Simulation summary

| formula | symmetry | case | functional | remark | computed band gap [eV] | experiment |
|---|---|---|---|---|---|---|
| C | Fd-3m | +2.25% shear strain between [001] and [110] | GW (G₀W₀@HSE06) | - | 5.85 | unstrained C (diamond, Fd-3m): band gap 5.4 eV (300 K) |
| VOCl | C2/m | - | HSE06+D3(BJ) | doubtful | 2.25 | VOCl (orthorhombic layered oxyhalide (FeOCl type), Pmmn): band gap 2.0 eV (optical absorption) |